First-principles data

According to GGA-PBEsol, BiFeS3 (#160) (at 2 GPa) has a volume of 19.0 Å³ per atom.

In the lab, unstrained MoPt2Si3 (Pmc21) shows a volume of 14.57 Å³/atom (293 K, diffraction). According to PET-OMat-S (machine-learned potential), MoPt2Si3 (#26) (uniaxial strain ∥ [001]: -1.5%) has a volume of 14.9 Å³ per atom.

At the PBE+D3(BJ) level, TiS2 (#164) shows a density of states within about 0.2 eV of the Fermi level of 0.179 states/eV per atom and a mean Fermi velocity of 3.346 10⁵ m/s.

In experiments on ZrSiO4 (zircon, I41/amd), the shear modulus is 98.5 GPa (293 K, resonant ultrasound spectroscopy), the Young's modulus is 165 GPa (ceramic, 298 K) and the Poisson's ratio is 0.25 (298 K). At the MACE-MPA-0 (machine-learned potential) level, ZrSiO4 (#216) shows a shear modulus (Hill average) of 15.51 GPa, a Young's modulus (Hill average) of 44.24 GPa, an elastic constant C11 of 113.2 GPa, an elastic constant C12 of 92.58 GPa, an elastic constant C44 of 20.40 GPa and a Poisson's ratio (Hill average) of 0.426.

According to GGA-PBE, Ga2AlPAs2 (#119) has a computed smallest direct gap of 1.343 eV.

At the PET-OMAD-S (machine-learned potential) level, WZr2TaSi4 (#47) (remark: without LO-TO splitting) shows a highest zone-center phonon of 371 cm⁻¹.

At the r²SCAN level, Ta2NbC3 (#156) (cell parameters taken from Ta2NbN3) shows a density of states within about 0.4 eV of the Fermi level of 0.629 states/eV per atom.

According to SevenNet-0 (machine-learned potential), NiCu (#187) has a volume of 11.2 Å³ per atom.